Simulation summary

1. B2 RhSc: PET-MAD (a learned potential that was trained on r2SCAN), at its own relaxed structure and not DFT's formation energy from the elements -1.09 eV atom⁻¹; vs lab value: formation enthalpy = -189 kJ/mol
2. Cu2Y (space group No. 74): r2SCAN+D3 formation energy from the elements -0.22 eV atom⁻¹